Ti2Ta3W (P-1, #2) by r2SCAN => volume per atom 17.3 Å³ per atom
Ti4AlGe6Si (I-4m2, #119) by r2SCAN => volume per atom 15.7 Å³ per atom
ammonium tetrafluoroaluminate (NH4AlF4) (P42/mbc, #135) by r²SCAN+rVV10 => volume per atom 7.9 Å³ per atom [experimental value: volume 8.12 Å³/atom (diffraction)]
Tl2GeAs2S6 (P-3, #147) by r²SCAN+rVV10 => volume per atom 23.8 Å³ per atom
CaFe2Si4O12 (C2, #5) by r²SCAN+U => volume per atom 11.3 Å³ per atom
full-Heusler Pd2MnGe by r2SCAN => volume per atom 14.8 Å³ per atom
Ba3As2P (P-62m, #189) by r²SCAN+rVV10 => volume per atom 34.7 Å³ per atom
nickelous sulfate (NiSO4) (Cmcm, #63) by r²SCAN+U => volume per atom 10.7 Å³ per atom [experimental value: volume 10.68 Å³/atom (diffraction)]
V2SnC MAX phase by r2SCAN => volume per atom 13.5 Å³ per atom
SrMg3H8 (Pm-3m, #221) by r2SCAN => volume per atom 10.6 Å³ per atom
GdCoGa2 (Cmcm, #63) by r2SCAN => volume per atom 17.4 Å³ per atom
Rb2PbSe2 (P21/c) by r²SCAN+rVV10 => volume per atom 38.0 Å³ per atom